DFT results

hcp Co in P6₃/mmc by rVV10 → spin contribution to the Co magnetic moment 1.66 Bohr magnetons; vs experimental value: ordered moment = 1.71 μB (powder, for Co)
C40 TaSi2 in P6422 by HSE06+D3 → a 4.702 Å, c 6.484 Å; vs experimental value: a = 4.77, c = 6.55 Å (C40)
rhombohedral perovskite AlLaO₃ by rev-vdW-DF2 → a 5.381 Å, c 13.123 Å; vs experimental value: a = 3.79 Å (pseudo-cubic perovskite, single crystal, pseudo-cubic lattice parameter)
stephanite (Ag₅S₄Sb) by RPBE (remark: it relaxed far from the starting structure) → atomic volume 25.5 Å³ per atom; vs experimental value: volume = 20.80 Å³/atom (diffraction)
Er-211 (BaCuEr₂O₅) by r²SCANh (remark: in its own antiferromagnetic order; 4f moments left out) → net spin moment 0.00 μB/atom
L12 In₃Yb by revPBE → formation energy -0.33 eV per atom
rock-salt BaTe in Fm3̄m by HSEsol → theoretical energy gap 2.18 eV
hcp Dy by optB88-vdW → effective isotropic shear modulus μ 24.9 GPa, tensile modulus (isotropic) 62.5 GPa, isotropic Poisson ratio ν 0.257, elastic modulus C11 73.1 GPa, elastic modulus C12 22.9 GPa, elastic modulus C13 27.1 GPa; vs experimental value: shear modulus = 25.4 GPa (low reliability), Young's modulus = 64.35 GPa, Poisson's ratio = 0.238 (hcp), C11 = 74 GPa (hexagonal, single crystal, 298 K), C12 = 26.16 GPa (hexagonal, single crystal, 298 K), C13 = 21.8 GPa (hexagonal, single crystal, 298 K)
cerussite (CO₃Pb) by DFT-PBE → a 6.307 Å, cell length b 5.234 Å, c 8.563 Å; vs experimental value: a = 6.141, b = 5.179, c = 8.492 Å (diffraction, on the paper's own axes)
cubic vacancy-ordered double perovskite I₆Rb₂Te by PBE+D3 → atomic volume 43.0 Å³ per atom
GaLiO₂ in Pna2₁ by BEEF-vdW → effective isotropic shear modulus μ 49.6 GPa, tensile modulus (isotropic) 125 GPa, isotropic Poisson ratio ν 0.260, elastic modulus C11 168 GPa, elastic modulus C12 64.1 GPa, elastic modulus C13 45.8 GPa
BaMn2P2 in I4/mmm by DFT-r2SCAN → longitudinal sound speed cl 4.62 km/s, transverse elastic wave velocity 2.74 km/s, ΘD 323 K; vs experimental value: Debye temperature = 348 K (ThCr2Si2-type tetragonal, single crystal, calorimetric, low-temperature heat capacity)